Crystal; Symmetry; System; experimental value; Method; Remark; Result
eulytite (bismuth orthosilicate); -; Se substitutional on O, 1/24 substitution; -; HSE; -; "a 10.54 angstrom; average distance from the dopant site to its nearest neighbor 2.232 angstrom; change in average atomic volume 5.359 %"
(010)-oriented B2Ba2MnO6 surface; C2/m; d_slab = 8.0 Å; -; r²SCAN; not the ground state; calculated band gap E_g 2.23 eV
(10-11)-oriented Co7Ti6 surface; R-3m; d_slab = 12.1 Å; -; GGA-PBEsol; -; work function 4.00 eV
(10-10)-oriented CaHgSn surface; P63mc; d_slab = 16.6 Å; -; HSE12s; doubtful; work function 4.15 eV
(100)-oriented AuPd surface; Pmma; d_slab = 9.3 Å; -; r2SCAN+SOC; doubtful: it includes the strain energy of another functional's geometry; γ_surf 1.22 J/m²
(100)-oriented K2O4PTl surface; Imm2; d_slab = 14.2 Å; -; r²SCAN; -; calculated E_g (direct) 2.905 eV
Ag2AlCu2Ga2InSe4Te4; C2; -; -; PBE0; -; calculated band gap E_g 1.89 eV
AgCaPb2; P4/nmm; -; -; GGA-PBEsol; -; DOS near E_F (about ±0.4 eV) 0.469 states/eV per atom
BC4CsN4; C2/c; Cd substitutional on B, 1/4 substitution; -; HSE; doubtful: the cell isn't fully relaxed; substitution energy E_sub 5.61 eV
CeInPt; P-62m; -; a = 7.653, c = 4.068 Å; GGA-PBEsol; -; "a 7.489 angstrom; unit-cell edge length c 4.058 angstrom; calculated density 11.38 g/cm³; ⟨d_NN⟩ 2.877 angstrom; minimum interatomic distance 2.769 angstrom"
VCr3; Cmcm; (010) surface, 8.0 Å film; -; GGA-PBEsol; -; DOS near E_F (about ±0.2 eV) 0.947 states/eV per atom
(10-10)-oriented PtSrZn surface; P-62m; d_slab = 6.3 Å; -; GGA-PBEsol; -; calculated band gap E_g 0.00 eV